Simulation summary

TiRu₂Sb (space group I4/mmm) by r²SCAN-L => total magnetic moment per atom 0.0 Bohr magnetons per atom
AuTi₂C MAX phase by PBEsol => density ρ 9.37 g cm⁻³, decomposition energy (negative if stable) 40 meV per atom, DOS(E_F) 0.89 per eV per atom
chalcopyrite-type zinc silicon phosphide by HSE06 with spin-orbit coupling => offset of the lowest direct bandgap above the fundamental bandgap (HSE06 hybrid functional with spin–orbit interaction) 0.00 eV, spin–orbit lowering of the HSE06 gap E_g 0.01 eV
Ba₄N₂I (space group P2/m) by r²SCAN+rVV10 => elongation of the equilibrium crystal habit 1.11, equilibrium morphology flatness 1, Wulff area fraction of the main facet family 56 %, weighted surface energy γ̄ (Wulff shape) 0.30 J/m², E_f of a 5 nm nanoparticle -0.886 eV atom⁻¹, equilibrium crystal shape (ECS) sphericity Ψ 0.86
Sr₇Ru₁₂O₄₀ (space group C2/m) by HSE06 => calculated smallest direct band-gap energy E_g,dir 1.82 eV
FeReB₄ (space group Pmma), (0 1 1)-oriented surface by PBEsol => E_surf 3.2 J/m²
SnLa₂Pb₄Te₉ (space group C2/m), (1 3 2)-oriented surface by r²SCAN+rVV10 => E_surf 0.3 J/m²
Be₄Au₃Pd₂Rh (space group Amm2) by HSE06 => calculated band gap 0.0 eV
Pt₃Ta₂Se₄S₄ (space group Pbam) by r²SCAN+rVV10 => atomic volume 21 Å³/atom
pyrite-type zinc peroxide by HSE06 => calculated band gap 4.5 eV [experiment: ZnO2 (Pa-3): band gap = 4.6 eV (nanostructure, optical absorption)]
Sc₂Y₂SrSi₂S (space group P4/nmm) by r2SCAN => atomic volume 24 Å³/atom
MnAl2O4 spinel (space group Fd-3m), (100) surface by r²SCAN+U => E_surf 1.5 J/m²
gallium germanium telluride (space group R-3m) by r²SCAN+D4 => exfoliation energy per unit area 14.0 meV/Å²
Hf3Au2C2 (space group R-3m) by r2SCAN => ΔH_f -0.8 eV atom⁻¹
In₇TlTe₈Se₄ (space group P1) by r²SCAN+rVV10 => density ρ 5.73 g cm⁻³, decomposition energy (negative if stable) 50 meV per atom, cohesive energy E_c 3.03 eV atom⁻¹
Tb₅CsS₈ (space group C2/m) by r²SCAN+rVV10 (remark: 4f levels left out) => calculated band gap 2.4 eV